Crystal	Space group	Case	Theory	Remark	Result	measured
B20 CoSi	#198	(001) surface, 8.9 Å film	r²SCAN	doubtful: it includes the strain energy of another functional's geometry	E_surf 2.11 J m⁻²	-
rocksalt GaN	#225	neutral vacancy on the gallium sublattice, 32-atom cell	WC	doubtful: the moment doesn't fit the electron count, so bands are partly filled on this k-mesh	net spin magnetisation per cell 1.394 Bohr magnetons; maximum local spin moment 0.119 Bohr magnetons	-
AuInSn	#12	(001) surface, 11.6 Å film	r²SCAN	-	E_surf 0.42 J m⁻²	-
orthorhombic GeSe	-	nanosheet, 2 layers	HSE	-	computed band gap 1.49 eV	GeSe (Pnma): band gap 1.26 eV (nanostructure, 4 layers, diffuse reflectance)
W₄S₅Se₃	#8	neutral vacancy on the tungsten sublattice (site 1 of 4), 24-atom cell, from the pure elements	r²SCAN	doubtful: it includes the strain energy of another functional's geometry	formation enthalpy 5.47 eV	-
Ti₂PtNiSi₂	#11	(010) surface, 3.7 Å film	GGA-PBEsol	-	mean distance to the closest neighbouring atom 2.390 Å; film thickness t from the outermost nuclear positions 2.426 Å; closest atom–atom distance 2.272 Å	-
KYS₂	#166	(112̄0) surface, 10.1 Å film	GGA-PBE	-	valence band maximum below the vacuum level 4.45 eV	-
Na₃Cu₂F₅	#139	(110) surface, 4.8 Å film	GGA-PBEsol	-	electron affinity 3.12 eV	-